Task: estimate the r2SCAN result for Ti2Bi (I4/mmm) (+3% biaxial strain in the (100) plane, other dimensions held).
Answer: mean distance to the nearest neighbour 2.966 Å, shortest distance from Bi to its first shell of neighbours 2.977 Å and longest distance from Bi to its first shell of neighbours 3.088 Å

Q: What does PBEsol give for BeMg3S4 (I-42m)?
A: The lowest optical phonon at the zone centre (negative if imaginary) is 127.7 cm⁻¹, the mean electronic relative permittivity is 4.480, the long-wavelength refractive index (mean over directions) is 2.117 and the birefringence (extraordinary less ordinary index) is -0.004.

Q: What does PET-MAD-S 1.6 (machine-learned potential) give for Ba2CaLaSb2 (P-4m2) (remark: doubtful: the cell is unstable against strain in DFT)?
A: The elastic constant C44 is 16.39 GPa, the Poisson's ratio (Hill average) is 0.264, the longitudinal speed of sound in a polycrystal is 3.384 km/s, the transverse speed of sound in a polycrystal is 1.916 km/s and the elastic Debye temperature is 189.2 K.

Q: What does PBEsol give for AgCd2GaSe3S (Cm)?
A: The hole mass (harmonic mean over directions) is 0.185 m_e, the shear modulus (Hill average) is 17.49 GPa, the Young's modulus (Hill average) is 47.66 GPa, the highest zone-centre vibration of the computed cell is 317.5 cm⁻¹, the energy of mixing from AgCd2GaS4 and AgCd2GaSe4 in the I-42m structure is 2.599 meV/atom and the Poisson's ratio (Hill average) is 0.363.

Task: estimate the SCAN result for L12 Al3Y.
Answer: density of states within about 0.2 eV of the Fermi level 0.292 states/eV per atom and mean Fermi velocity 8.352 10⁵ m/s

Experimentally, unstrained AlAsO4 (P3121) has a volume of 13.61 Å³/atom (173 K, diffraction).
Task: estimate the PBEsol result for AlAsO4 (I-4) (+1% equibiaxial strain in (001)).
Answer: volume 16.7 Å³ per atom

Task: estimate the PBEsol result for RuCu4Al5 (P4/mmm).
Answer: volume 13.0 Å³ per atom

Task: estimate the CAM-B3LYP result for Na4H2O2BrCl (Pm) (uniaxial strain ε = -2% along [010]).
Answer: calculated band gap 7.61 eV